With DFT (r2SCAN), we obtain for Sr$_{17}$Ge$_6$N$_{14}$ in P$\bar{1}$ a volume of 20.9 Å^3/atom.

Calculations on C$_{16}$H$_{14}$Cl$_2$Mo$_2$N$_6$O$_5$ in P$\bar{1}$ with r2SCAN+rVV10 yield a volume of 11.6 Å^3/atom. Experiment gives C16H14Cl2Mo2N6O5 (P-1) a volume of 11.96 Å³/atom (180 K, diffraction).

With DFT (r2SCAN), we obtain for filled skutterudite PrOs₄Sb₁₂ a volume of 24.2 Å^3/atom.

Calculations on CHO in P$\bar{1}$ with r2SCAN+rVV10 yield a volume of 8.9 Å^3/atom. Experimentally, it has a volume of 9.64 Å³/atom (160 K, diffraction).

With DFT (r2SCAN), we obtain for InPt$_2$RhY$_3$Ge$_2$ in Amm2 a volume of 19.9 Å^3/atom.

With DFT (r2SCAN), we obtain for WNaKO$_2$F$_4$ in P4/nmm a volume of 16.4 Å^3/atom.

Calculations on C$_{10}$H$_{15}$ClN$_4$OSZn in P$\bar{1}$ with r2SCAN+rVV10 yield a volume of 9.7 Å^3/atom.

Calculations on the silver gallium antimonide Ag$_6$GaSb in P4/mmm with DFT (r2SCAN) yield a volume of 18.1 Å^3/atom.